intermetallic TiAgSn (F-43m) by PBEsol (remark: not the ground state) => lowest optical-branch frequency at the BZ center (negative for an imaginary mode) 165.0 1/cm
P<sub>4</sub>Se<sub>3</sub> (Pnma) by rVV10 => enthalpy of formation -0.01 eV per atom
CGa4Cl6O (R3m) by r2SCAN+D3(BJ)-ATM => harmonic average of the effective mass of holes over crystal directions 1.126 mₑ
cubic GeTe (Fm-3m) by rVV10 => V/N 28.3 A^3/atom; vs measured: volume = 27.16 Å³/atom (diffraction)